crystal & space group & case & method & DOS within ~0.2 eV of E$_F$ [states/eV per atom] & average v$_F$ [10⁵ m/s] & direction-averaged ω$_p$ [eV] & directionally averaged resistivity–mean free path product [10⁻¹⁶ Ω m²] & experimental value \\
\hline
ZrN & Fm-3m & on the lattice of ZrC & DFT-LDA & 0.351 & 9.822 & 8.502 & 6.833 & ZrN (Fm-3m): plasma energy 8.08 eV (film, Drude-Lorentz fit to a published dielectric function) \\